First-principles data

Substitutional zinc on the palladium site (next to 6 Ag, 2 In and 3 Ni) in PdNiAgIn2 in P3m1 (1 in 6) was studied in DFT (PBEsol), where its substitution energy equals 0.1 eV. the Ge3C (11-20) surface in R-3m (7.3 Å film) was studied in DFT-LDA, where its work function equals 4.4 eV. Within r2SCAN meta-GGA, the Ni4Cu4Zn (0 0 1) surface in I4/mmm (7.1 Å film) is found to have a work function of 4.8 eV. RuRh2Pd in P4/mmm was studied in HSE06 hybrid DFT, where its density of states within about 0.4 eV of the Fermi level equals 0.840 states/eV per atom. Ga substituting for Si in Fe5B2Si in Fmmm (1 in 4) was studied in DFT (PBEsol), where its substitution energy equals 1.3 eV. Within SevenNet-0 (machine-learned potential), substitutional cadmium on the magnesium site in Mg3La4 in Cmmm (1 in 12) (remark: doubtful: it relaxed to a cell whose proportions differ from the given one's by over 8%) is found to have a substitution energy of -0.4 eV. Within MACE-MPA-0 (machine-learned potential), AgAuHgO4 in P-1 is found to have a shear modulus (Hill average) of 28.46 GPa, a Young's modulus (Hill average) of 76.50 GPa, a highest zone-centre vibration of the computed cell of 563.8 cm⁻¹, an energy of mixing from Ag2HgO4 and Au2HgO4 in the I41/a structure of -3.387 meV/atom, a Poisson's ratio (Hill average) of 0.344 and a longitudinal speed of sound in a polycrystal of 3.498 km/s. Within r2SCAN meta-GGA, Nb2WRh3Al6 in Cmmm is found to have a density of 7.928 g/cm³, a mean distance to the nearest neighbour of 2.611 Å, a lattice constant a of 4.129 Å, a lattice constant b of 12.38 Å, a lattice constant c of 6.883 Å and a mean distance from Nb to its 12 nearest neighbours of 2.868 Å. the Hf3P (1 1 0) surface in I-4 (15.0 Å film) was studied in DFT (PBEsol), where its work function equals 3.4 eV. Rb3NbSe2Te2 in Fmm2 was studied in HISS, where its bulk modulus equals 13 GPa. scheelite-type ScVO4 in I41/a was studied in SCAN0, where its theoretical widest gap near the Fermi level equals 5.009 eV and its theoretical gap between filled and empty levels equals 5.009 eV. Measurements on ScVO4 (I41/amd) find an optical gap of 3.49 eV (77 K, lowest band of the luminescence excitation spectrum). A neutral P vacancy (site 2 of 4) in InAl4P4As in Imm2 (30-atom cell, from the pure elements) was studied in r²SCAN+D3(BJ), where its formation energy equals 4.7 eV. A neutral N interstitial in Sc4CN in P2/m (24-atom cell) was studied in HSE06 hybrid DFT, where its density of states within about 0.4 eV of the Fermi level equals 0.503 states/eV per atom. A (010)-oriented film of W2Ga2Al7 (about 12 Å thick (on the ordered crystal's own axes), with In for the outermost Ga) was studied in r2SCAN meta-GGA, where its density of states within about 0.2 eV of the Fermi level equals 0.425 states/eV per atom. A neutral missing gallium atom (site 1 of 4) in Ga2AlN3 in Pm (48-atom cell) was studied in r2SCAN meta-GGA, where its net spin moment of the cell equals 3 μB and its largest spin moment on one atom equals 0.583 μB. Te5S in P1 was studied in DFT-LDA (remark: doubtful: the cell and its end members may not have kept one structure), where its energy of mixing from S and Te in the P3221 structure equals 38.41 meV/atom. A neutral missing bromine atom in HgBr2 in P-3m1 (27-atom cell, Br-rich) was studied in r²SCAN+D3(BJ), where its formation energy equals 2.7 eV. Within HSE06 hybrid DFT, the PdAuBi4 (0 0 1) surface in P2_1/c (10.2 Å film) is found to have a theoretical band gap of 0.0 eV. Within HSE06 hybrid DFT, CsLi3Ta3NbS12 in R-3 is found to have a density of 4.951 g/cm³, a mean distance to the nearest neighbour of 2.486 Å, a lattice constant a of 13.06 Å, a lattice constant c of 7.998 Å, a mean distance from Ta to its 6 nearest neighbours of 2.434 Å and a mean distance from Nb to its 6 nearest neighbours of 2.439 Å. Zn3CdO8 in R-3 was studied in MACE-MPA-0 (machine-learned potential), where its volume equals 11 Å³ per atom. Within PET-OMat-S (machine-learned potential), the TlInSe (1 0 0) surface in C2/m (21.6 Å film) is found to have a surface energy of 0.1 J/m². Within rSCAN, a neutral missing aluminum atom in TiAl2 in I4/mmm (27-atom cell, Ti-rich) (remark: doubtful: it includes the strain energy of another functional's geometry) is found to have a formation energy of 1.2 eV. Within PET-OMat-S (machine-learned potential), a neutral Li interstitial in Sr2IrPdO6 in P-1 (30-atom cell, from the pure elements) is found to have a formation energy of -2.6 eV. Within DFT-LDA, a neutral missing yttrium atom (site 3 of 3) in Y5C in R-3m (24-atom cell) is found to have a density of states within about 0.4 eV of the Fermi level of 1.334 states/eV per atom. Within DFT (PBEsol), the CaInO2Cl (1 0 0) surface in C2/m (10.8 Å film) is found to have an electron affinity of 4.4 eV. Within vdW-DF-cx, substitutional antimony on the zinc site (next to 2 Br and 2 Cl) in Zn2Cl3Br in Pmm2 (1 in 8) is found to have a theoretical gap between filled and empty levels of 0.809 eV. Within rev-vdW-DF2, Zr3SSe3Te2 in P3m1 is found to have a density of states within about 0.4 eV of the Fermi level of 0.261 states/eV per atom. the CoPt (10-10) surface in P-3m1 (9.2 Å film) was studied in BEEF-vdW (remark: doubtful: the cells may differ in a second way, such as a distortion that only some of them made, so their differences needn't come from the stated change), where its magnetic moment equals 1.1 μB per atom. La2Rh3Ge in R-3m was studied in DFT (PBEsol), where its density of states within about 0.4 eV of the Fermi level equals 0.531 states/eV per atom. Within AM05, the (010) surface of TiNbMoCo in Imm2 (6.4 Å film) is found to have a work function of 3.9 eV. the Ca4S3 (10-11) surface in R-3m (6.8 Å film) was studied in r2SCAN meta-GGA (remark: doubtful), where its density of states within about 0.2 eV of the Fermi level equals 0.364 states/eV per atom. Within r²SCAN+D3(BJ), a neutral Nb interstitial in TaNb2MoS8 in P-6m2 (48-atom cell) (remark: doubtful) is found to have a density of states within about 0.4 eV of the Fermi level of 0.264 states/eV per atom, a spin polarisation near the Fermi level of -17.50 % and a net spin moment of the cell of 3.397 μB.